Task: estimate the PET-MAD-S 1.6 (machine-learned potential) result for Hf4AgCu (#12) (remark: without LO-TO splitting).
Answer: highest zone-center phonon frequency 170 cm⁻¹

Task: estimate the PBEsol result for the (001) surface of B20 CoSi (P213) (13.2 Å film).
Answer: mean distance to the nearest neighbour 2.290 Å, distance between the film's outermost nuclei 11.68 Å and shortest distance between two atoms 2.264 Å

Task: estimate the r2SCAN result for a (101)-oriented surface of Sc2Co (#140) (8.4 Å slab).
Answer: work function 3.46 eV

Task: estimate the PBEsol result for cubic boron phosphide.
Answer: volume 11.6 Å³ per atom
Experiment gives it a volume of 11.77 Å³/atom (diffraction).

Q: What does BLYP give for a neutral Sn-on-Ge antisite in SnSiGe2 (P-4m2) (32-atom cell, from the pure elements) (remark: doubtful: it includes the strain energy of another functional's geometry)?
A: The formation energy is 0.72 eV.

Task: estimate the PBEsol result for antifluorite lithium telluride.
Answer: lattice constant a 6.447 Å
In experiments on it, a = 6.51 Å (cF12).

Task: estimate the EAM (force field) result for TaW (#12).
Answer: volume 16.8 Å³ per atom

Task: estimate the PBEsol result for a (010)-oriented surface of Fe3Ni2 (#69) (5.6 Å slab).
Answer: net magnetic moment 1.90 μB per atom

Q: What does PBEsol give for a (001)-oriented surface of FeB-type titanium monosilicide (#62) (7.4 Å slab)?
A: The density of states within about 0.2 eV of the Fermi level is 1.039 states/eV per atom.

Task: estimate the PBE result for a (11-20)-oriented surface of PbGe (#166) (6.9 Å slab) (remark: doubtful: it includes the strain energy of another functional's geometry).
Answer: surface energy 0.23 J/m²

Q: What does PBEsol give for a V_{Ga}^{0} center (next to 1 Ga and 3 Se) in a sheet of Ga2SeS (36-atom supercell, referenced to the pure elements)?
A: The formation energy is 2.27 eV.

Task: estimate the SevenNet-l3i5+D3(BJ) (machine-learned potential) result for the (100) surface of CdSiO3 (C2/m) (13.5 Å film).
Answer: surface energy 0.34 J/m²

Task: estimate the PBE result for a (110)-oriented surface of HfZrN2 (#123) (9.1 Å slab).
Answer: surface energy 1.46 J/m²

Q: What does PBE give for AlGa3Sb2Bi2 (#5)?
A: The volume is 31.7 Å³ per atom.

Q: What does PET-OMat-S (machine-learned potential) give for vacancy-ordered double perovskite cesium hexabromoplatinate?
A: The volume is 37.5 Å³ per atom.

Task: estimate the PET-MAD-S 1.6 (machine-learned potential) result for a neutral Se vacancy (next to 3 Ti) in TiMoSe4 (P-6m2) (24-atom cell, from the pure elements) (remark: doubtful: it includes the strain energy of another functional's geometry).
Answer: formation energy 1.66 eV